Simulation summary

PBE0 gives zinc-blende cadmium selenide in F-43m (+3% uniaxial deformation along [110], cell otherwise fixed) a min. optical phonon freq. at Γ (imag. as negative) of 152.1 cm^-1.
rVV10 predicts that AgAsCO in P2_1/m has a min. optical phonon freq. at Γ (imag. as negative) of 30.45 cm^-1.
SevenNet-0+D3(BJ) (machine-learned potential) predicts that Hg3BeS2Se2 in Fmm2 (biaxial ε∥ = +2%, (001) plane) has a min. optical phonon freq. at Γ (imag. as negative) of 23.40 cm^-1.
WC gives Pt7Au in Fm-3m (remark: doubtful) a N(E) within ~0.2 eV of EF of 1.547 states/eV per atom.
r²SCAN+SOC gives ZrLu2Mg2 in I4/mmm a formation energy of 0.0 eV per atom.
TM gives Ni2In-type CoMnGe a magnetization M of 1.2 Bohr magnetons per atom. Experimentally, it has a saturation moment per atom of 0.9267 μB (hexagonal Ni2In-type, literature measurement).
DFT (LDA) gives half-Heusler HfRhAs in F-43m (remark: doubtful: the gap is so narrow that the bands may be inverted) an average electron effective mass of 0.10 m0.
hybrid DFT (HSE06) gives Zn3Cd2O5 in Cm (uniaxial [100] strain of -2.4%) a calculated Eg^dir of 1.594 eV, an E_strain of 3.279 meV atom⁻¹ and a uniaxial stress (+ tensile, − compressive) of -3.185 GPa. When Cd0.4Zn0.6O (alloy, wurtzite, P63mc) is measured, the optical gap is 2.95 eV (direct, electrodeposited polycrystalline film, optical transmission).
PBE0 predicts that LiSb3O4Cl2 in Amm2 (biaxial ε∥ = +1%, (100) plane) has a min. optical phonon freq. at Γ (imag. as negative) of 70.10 cm^-1.
MACE-MPA-0 (machine-learned potential) predicts that GaIn3N3Sb in Pmm2 has a formation energy of 0.1 eV per atom.
rMS-RPBEl gives AlGaIn2Sb3P in Cm a volume per atom of 30 A^3/atom.
HISS gives palladium silicide in Immm (fixed Cu2Si cell) a calculated band gap of 0.0 eV. Experimentally, unstrained Pd2Si (P-62m) has a band gap of 0 eV (a metal, no gap).
r²SCAN+D3(BJ) predicts that Hf2Se4Br3Cl in P1 (remark: doubtful) has an average electron effective mass of 1.50 m0.
r²SCAN+rVV10 gives Ru5NbSi4 in P4/mmm a N(E) within ~0.2 eV of EF of 0.351 states/eV per atom.
DFT (r2SCAN) gives lithium tetraiodoaluminate in I-4 an εs of 4.
DFT-PBEsol predicts that SnIn2STe2 in P3m1 (fixed In2GeSTe2 cell) (remark: without LO-TO splitting) has a highest Γ-point phonon frequency of 179 cm^-1.
DFT-PBEsol gives MgH4O2Br2 in C2/m a formation energy of -1.3 eV per atom.
DFT-PBEsol gives ScGe2SbSeS4 in Cm a volume per atom of 22 A^3/atom.
DFT (r2SCAN) predicts that Zn3Hg3Cd2S8 in P3m1 (remark: doubtful) has a lattice thermal conductivity parallel to c (300 K) of 0.647 W m⁻¹ K⁻¹.
DFT (r2SCAN) gives strontium hexafluorosilicate in Fm-3m a formation energy of -3.8 eV per atom.
SOGGA11 gives MgAl2SnO6 in P-3m1 an average electron effective mass of 0.56 m0.
hybrid DFT (HSE06) predicts that Rh2Re in Cmcm has a calculated band gap of 0.0 eV.
DFT-PBEsol gives ZnMgO2 in Pmmn (biaxial ε∥ = +2%, (100) plane) a calculated Eg^dir of 2.537 eV. Experimentally, ZnMgO2 (alloy, P63mc) has a band gap of 4.5 eV (film).
PET-OMat-S (machine-learned potential) gives MnLuNO in P4/mmm (remark: not the ground state) a min. optical phonon freq. at Γ (imag. as negative) of 131.2 cm^-1.
evGW0@r²SCAN gives CdZn2S2Se in P3m1 a calculated band gap of 2.6 eV.
MACE-MPA-0 (machine-learned potential) gives Ni5Hf in Cmmm (fixed HfPd5 cell) a min. optical phonon freq. at Γ (imag. as negative) of 56.17 cm^-1.
DFT-PBEsol predicts that AlPd6Mo in P4/mmm has a volume per atom of 14 A^3/atom.
DFT (r2SCAN) gives SiSn in Pmma (at 4 GPa) a maximum first-shell bond length around silicon of 2.553 Å and a change in cell volume of -5.436 %.
N12 gives ZnCdMg2O4 in R-3m (at 5 GPa) a volume per atom of 10 A^3/atom.
hybrid DFT (HSE06) gives Au5W in Cmmm a min. optical phonon freq. at Γ (imag. as negative) of 58.05 cm^-1.
hybrid DFT (HSE06) gives Li2NaSb in R3m (remark: doubtful) a directional harmonic mean hole mass ⟨1/mh*⟩⁻¹ of 0.325 m0.
DFT-PBEsol predicts that NiPtAg2O4 in P2/m (remark: without LO-TO splitting) has a highest Γ-point phonon frequency of 661 cm^-1.